How well do first-principles methods describe rock-salt AgF (Fm-3m)?

Band gap
- experiment: 2.8 eV (rocksalt, indirect)
- calculated, HLE17, on the r2SCAN structure: 1.45 eV
- calculated, AM05: 0.00 eV
- calculated, DFT-PBE: 0.00 eV
- calculated, rVV10: 0.00 eV
- calculated, DFT (LDA): 0.00 eV
- calculated, PBEsol with ACBN0's U's: 1.42 eV
- calculated, WC: 0.00 eV
- calculated, DFT-r2SCAN: 0.00 eV
- calculated, DFT-HSE06: 1.36 eV
- calculated, PBE+D3: 0.00 eV
- calculated, LDA (VWN): 0.00 eV
- calculated, DFT-PBEsol: 0.00 eV
- calculated, PBEsol-1/2, on the r2SCAN structure: 1.95 eV
- calculated, PBEsol with ACBN0's U's, on the HSE06 structure: 1.52 eV

Cohesive energy
- experiment: 571 kJ/mol, or 2.96 eV per atom (heats of formation)
- experiment: 135.5 kcal/mol, or 2.938 eV per atom (NaCl type)
- experiment: 136 kcal/mol, or 2.95 eV per atom (six-coordinate structure)
- calculated, RPA, on the r2SCAN structure: 2.76 eV/atom
- calculated, DFT-r2SCAN: 3.01 eV/atom
- calculated, the RPA on formation and cohesion (on r2SCAN's orbitals): 2.75 eV/atom
- calculated, DFT-PBE: 2.77 eV/atom
- calculated, r2SCAN+rVV10: 3.17 eV/atom

Formation energy
- experiment: -48.5 kcal/mol, or -1.05 eV/atom (formation enthalpy, NaCl type, 298 K)
- experiment: -46.7 kcal/mol, or -1.01 eV/atom (formation enthalpy)
- experiment: -204.6 kJ/mol, or -1.06 eV/atom (formation enthalpy, rock salt (B1), 298.15 K)
- experiment: -50 kcal/mol, or -1.08 eV/atom (formation enthalpy)
- calculated, vdW-DF2: -1.257 eV/atom
- calculated, RPBE: -0.951 eV/atom
- calculated, DFT-PBE: -0.929 eV/atom
- calculated, RPA, on the r2SCAN structure: -1.02 eV/atom
- calculated, PET-MAD-S 1.6 (machine-learned potential): -1.159 eV/atom
- calculated, MS2: -0.808 eV/atom
- calculated, B3LYP: -1.201 eV/atom
- calculated, DFT (LDA): -0.926 eV/atom
- calculated, OFR2: -0.913 eV/atom
- calculated, DFT-PBEsol: -0.837 eV/atom
- calculated, r2SCAN+D3: -1.116 eV/atom
- calculated, DFT-HSE06: -1.062 eV/atom
- calculated, DFT-r2SCAN: -1.139 eV/atom
- calculated, PBE0: -1.075 eV/atom

Volume
- experiment: 14.89 Å³/atom (diffraction)
- calculated, r2SCAN+D3: 14.65 Å³/atom
- calculated, PBE0: 15.55 Å³/atom
- calculated, DFT-r2SCAN: 14.9 Å³/atom
- calculated, DFT-PBEsol: 14.58 Å³/atom
- calculated, BEEF-vdW: 16.59 Å³/atom
- calculated, DFT (LDA): 13.74 Å³/atom
- calculated, DFT-PBE: 15.81 Å³/atom
- calculated, PW91: 15.63 Å³/atom
- calculated, AM05: 14.91 Å³/atom
- calculated, vdW-DF2: 16.76 Å³/atom
- calculated, PET-OMAD-S (machine-learned potential): 14.54 Å³/atom
- calculated, PBE+D3: 15.68 Å³/atom
- calculated, PET-OMat-S (machine-learned potential): 15.81 Å³/atom
- calculated, DFT-HSE06: 15.63 Å³/atom